{"compound": "Fe4IrAl5", "space_group": "P4/mmm, tetragonal", "method": "MGGAC", "theoretical band-gap energy [eV]": 0.0}
{"compound": "AlAsSSe3", "space_group": "P1", "system": "+1.6% uniaxial strain along [010], other dimensions held", "method": "GW (G0W0@r²SCAN)", "theoretical band-gap energy [eV]": 2.5}
{"compound": "NbTa5Mo6", "space_group": "Immm, orthorhombic", "method": "HSE06", "DOS within ~0.4 eV of E_F [states/eV per atom]": 0.641}
{"compound": "C8H6Se2", "space_group": "P2_1/c, monoclinic", "system": "in the unit cell of C8H6S2", "method": "PBEsol", "theoretical minimum direct energy gap [eV]": 2.331}
{"compound": "Sr2NiPd", "space_group": "P6_3/mmc, hexagonal", "method": "HSE06", "theoretical band-gap energy [eV]": 0.0}
{"compound": "Sn2Ta2O7", "space_group": "C2/m, monoclinic", "method": "TM", "theoretical minimum direct energy gap [eV]": 1.945}
{"compound": "Mg2NiCd", "space_group": "Fm-3m, cubic", "system": "in the unit cell of Mg2NiCu", "method": "LDA", "theoretical band-gap energy [eV]": 0.0}
{"compound": "ZrSe2", "space_group": "Pca2_1, orthorhombic", "method": "PBEsol", "remark": "doubtful", "average high-frequency dielectric constant": 17.45, "mean long-wavelength refractive index": 4.178}
{"compound": "Ga4GeSe3", "space_group": "P2/c, monoclinic", "method": "PBEsol", "cell volume per atom [Å³ per atom]": 20}
{"compound": "LaPt2Zn2", "space_group": "P4/mmm, tetragonal", "method": "r2SCAN", "remark": "without LO-TO splitting", "highest-frequency Γ mode without LO–TO splitting [cm-1]": 228}
{"compound": "MgZnSSe", "space_group": "Pm, monoclinic", "method": "PBEsol", "a-axis lattice constant [Å]": 5.665, "cell length b [Å]": 3.980, "c [Å]": 7.974, "calculated density [g/cm^3]": 3.708, "mean NN distance [Å]": 2.394, "β (conventional cell) [degrees]": 90.02}
{"compound": "Cu4In3Bi", "space_group": "C2/c", "method": "r2SCAN", "remark": "doubtful", "energy relative to the ordered Pmm2 structure [meV per atom]": -3.140}
{"compound": "VCu", "space_group": "Pm-3m", "system": "on the lattice of VRu", "method": "HSE06", "C44 [GPa]": 85.14, "Poisson's ratio ν_H in the Hill approximation": 0.373}
{"compound": "C34H16", "space_group": "P2_1/c, monoclinic", "system": "ε_biax = -1.5% in the (001) plane", "method": "RS-DDH", "remark": "doubtful: the step to a band edge, which was taken from another method's bands, may not hold here", "theoretical band-gap energy [eV]": 2.7}
{"compound": "Ti3PtSi4", "space_group": "Pm, monoclinic", "system": "ε_[001] = -0.75%, uniaxial", "method": "PBEsol", "DOS within ~0.2 eV of E_F [states/eV per atom]": 0.646, "strain energy [meV per atom]": 0.302, "uniaxial normal stress (compression negative) [GPa]": -0.709}
{"compound": "cubic CsPbCl3", "space_group": "Pm-3m", "system": "-3% biaxial strain in the (001) plane", "method": "PBEsol+D3(BJ)", "theoretical band-gap energy [eV]": 1.3}
{"compound": "KYbSe2", "space_group": "P63/mmc", "method": "PBEsol", "C13 [GPa]": 22.23, "C33 [GPa]": 71.53, "C44 [GPa]": 24.43, "Poisson's ratio ν_H in the Hill approximation": 0.240, "longitudinal sound velocity v_l (polycrystalline) [km/s]": 3.666, "shear sound speed (polycrystalline) [km/s]": 2.144}
{"compound": "IrGe4", "space_group": "P3_121, trigonal", "system": "ε_biax = -1.5% in the (0001) plane", "method": "HISS", "theoretical band-gap energy [eV]": 0.0}
{"compound": "Zr3Se", "space_group": "Cmcm", "method": "vdW-DF-cx", "formation energy from the elements [eV per atom]": -0.7}
{"compound": "FrKMnF5", "space_group": "Pmmm, orthorhombic", "method": "HSE06", "a-axis lattice constant [Å]": 4.193, "cell length b [Å]": 5.832, "c [Å]": 6.703, "calculated density [g/cm^3]": 4.173, "mean NN distance [Å]": 2.189, "shortest Fr–neighbor distance in the first coordination shell [Å]": 3.215}
{"compound": "SrCaNb2O6", "space_group": "P4/mmm, tetragonal", "method": "MACE-MPA-0 (machine-learned potential)", "shear modulus (VRH average) [GPa]": 68.13, "VRH Young's modulus [GPa]": 181.6, "C11 [GPa]": 353.5, "C12 [GPa]": 97.68, "C13 [GPa]": 93.79, "C33 [GPa]": 354.3}
{"compound": "Ca2ZnGe", "space_group": "Fm-3m, cubic", "method": "r2SCAN", "shear modulus (VRH average) [GPa]": 34.04, "VRH Young's modulus [GPa]": 80.95, "C11 [GPa]": 81.05, "C12 [GPa]": 24.56, "C44 [GPa]": 38.56, "Poisson's ratio ν_H in the Hill approximation": 0.189}
{"compound": "Ga3AlTeSe3", "space_group": "P3m1, trigonal", "system": "under 4 GPa", "method": "r²SCAN+D3(BJ)", "harmonic average of the effective mass of holes over crystal directions [m0]": 0.270}
{"compound": "C6H6Cl6FeO9Ru2", "space_group": "P-1, triclinic", "system": "under 1 GPa", "method": "vdW-DF-cx", "magnetic moment [μ_B/atom]": 0.1}
{"compound": "MnIr3O8", "space_group": "R-3m, rhombohedral", "method": "rev-vdW-DF2", "reflectivity R(λ = 589 nm) [%]": 17.09, "real refractive index (589 nm)": 1.938, "k (589 nm)": 0.847, "real refractive index (193 nm)": 2.093, "k (193 nm)": 1.652}
{"compound": "scheelite-type SrMoO4", "space_group": "I4_1/a, tetragonal", "system": "under 12 GPa", "method": "HSE06", "a-axis lattice constant [Å]": 5.237, "c [Å]": 11.38, "calculated density [g/cm^3]": 5.270, "mean NN distance [Å]": 1.872, "shortest O–neighbor distance in the first coordination shell [Å]": 1.753, "d_max from O to its first coordination shell [Å]": 1.753, "experiment": "SrMoO4 (I41/a) at ambient pressure: density = 4.662 g/cm³ (298 K); SrMoO4 (tetragonal, I41/a) at ambient pressure: a = 5.371, c = 11.964 Å"}
{"compound": "MgNi2Te3", "space_group": "P6_322, hexagonal", "method": "SCAN", "DOS within ~0.4 eV of E_F [states/eV per atom]": 0.574}
{"compound": "Fe2Rh5Pt", "space_group": "I4/mmm, tetragonal", "system": "ε_biax = +3% in the (001) plane", "method": "TPSS", "DOS within ~0.2 eV of E_F [states/eV per atom]": 0.883, "spin polarization near the Fermi level [%]": 8.09, "maximum site-projected spin moment [Bohr magnetons]": 3.154}
{"compound": "C14H8S6", "space_group": "P2_1/c, monoclinic", "method": "vdW-DF-cx", "theoretical minimum direct energy gap [eV]": 1.257}
{"compound": "Ba2AgPd3Zn4", "space_group": "C222, orthorhombic", "method": "HSE06", "formation energy from the elements [eV per atom]": -0.5}
{"compound": "Ga2TeSe", "space_group": "P-3m1, trigonal", "system": "P-3m1 site ordering, fraction of unlike pairs = 17%", "method": "GW (G0W0@r²SCAN)", "theoretical band-gap energy [eV]": 1.3, "experiment": "GaTe0.5Se0.5 (alloy, monoclinic, C2/m): band gap = 1.8 eV (nanostructure, photoluminescence)"}
{"compound": "CoAl3", "space_group": "P6_3/mmc, hexagonal", "method": "MEAM (force field)", "cell volume per atom [Å³ per atom]": 14}